{"compound": "Ta2HfNbV2C4", "space_group": "Pm", "method": "revTPSS", "cell volume per atom [Å^3/atom]": 12.1}
{"compound": "barium bismuth niobium oxide (Ba2BiNbO6)", "space_group": "P4/mmm", "method": "GGA-PBE", "cell volume per atom [Å^3/atom]": 16.5}
{"compound": "titanium chromium aluminum carbide (TiCrAlC)", "space_group": "P3m1", "method": "GGA-PBEsol", "cell volume per atom [Å^3/atom]": 12.1}
{"compound": "W2Si3C5", "space_group": "R3m", "system": "+2% uniaxial strain along [0001]", "method": "GGA-PBEsol", "cell volume per atom [Å^3/atom]": 11.4}
{"compound": "ordered Zr0.5Ti0.5N", "space_group": "P4/mmm", "system": "at 3 GPa", "method": "GGA-PBE", "cell volume per atom [Å^3/atom]": 10.9}
{"compound": "tantalum niobium carbide (Ta4Nb3C7)", "space_group": "R-3m", "system": "-3% isotropic strain within the (0001) plane", "method": "GGA-PBEsol", "cell volume per atom [Å^3/atom]": 10.6}
{"compound": "In6GaAs7", "space_group": "R3m", "method": "GGA-PBE", "cell volume per atom [Å^3/atom]": 28.8}
{"compound": "copper cobalt fluoride (CuCoF3)", "space_group": "R-3c", "method": "PBE+U", "cell volume per atom [Å^3/atom]": 12.1}
{"compound": "orthorhombic BaTiO3", "system": "-0.8% isotropic strain within the (001) plane", "method": "GGA-PBE", "cell volume per atom [Å^3/atom]": 13.3, "experiment": "unstrained BaTiO3 (Amm2): volume 12.85 Å³/atom (diffraction)"}
{"compound": "platinum palladium nickel silicide (Pt2PdNiSi4)", "space_group": "Pm", "system": "-0.75% isotropic strain within the (001) plane", "method": "MACE-MPA-0 (machine-learned potential)", "cell volume per atom [Å^3/atom]": 14.2}
{"compound": "ordered Mg0.2Hg0.2Zn0.6Te", "space_group": "R3m", "method": "PBE+D3", "cell volume per atom [Å^3/atom]": 31.1}
{"compound": "Cd3SeTe2", "space_group": "I-4m2", "method": "GGA-PBE", "cell volume per atom [Å^3/atom]": 34.2}
{"compound": "Pt-Ga compound Pt3Ga7", "space_group": "Im-3m", "method": "SevenNet-0 (machine-learned potential)", "cell volume per atom [Å^3/atom]": 17.7}
{"compound": "BaSb2O6", "space_group": "P-31m", "method": "PW91", "cell volume per atom [Å^3/atom]": 16.7, "experiment": "volume 15.59 Å³/atom (294 K, diffraction)"}
{"compound": "calcium nickel niobium oxide (CaNi2Nb2O7)", "space_group": "I4/mmm", "method": "PBE+U", "cell volume per atom [Å^3/atom]": 12.6}
{"compound": "Li2Cu2NCl", "space_group": "Immm", "method": "SevenNet-l3i5 (machine-learned potential)", "cell volume per atom [Å^3/atom]": 16.0}
{"compound": "Au4NI", "space_group": "I-4m2", "method": "GGA-PBEsol", "cell volume per atom [Å^3/atom]": 19.1}
{"compound": "PbSnO3", "space_group": "Amm2", "system": "+2.25% biaxial strain in the (010) plane", "method": "GGA-PBE", "cell volume per atom [Å^3/atom]": 14.7, "experiment": "unstrained PbSnO3 (Fd-3m): volume 15.39 Å³/atom (diffraction)"}
{"compound": "ordered Zr0.5Ti0.5O2", "space_group": "P2/c", "method": "r²SCAN", "cell volume per atom [Å^3/atom]": 12.9}
{"compound": "ordered Na0.5Li0.5MgF3", "space_group": "Amm2", "system": "+1% isotropic strain within the (100) plane", "method": "r²SCAN", "cell volume per atom [Å^3/atom]": 10.4}
{"compound": "ordered Si0.5Ge0.5", "space_group": "Imm2", "method": "PBE+SOC", "cell volume per atom [Å^3/atom]": 22.1}
{"compound": "Nb4WCN4", "space_group": "P3m1", "method": "GGA-PBEsol", "cell volume per atom [Å^3/atom]": 10.6}
{"compound": "Co2PtNiSi4", "space_group": "Pm", "system": "-1% biaxial strain in the (001) plane", "method": "GFN1-xTB (tight binding)", "remark": "doubtful: it relaxed to a cell whose proportions differ from the given one's by over 8%", "cell volume per atom [Å^3/atom]": 13.5}
{"compound": "VCuBr2F", "space_group": "P2/m", "method": "GGA-PBEsol", "cell volume per atom [Å^3/atom]": 19.6}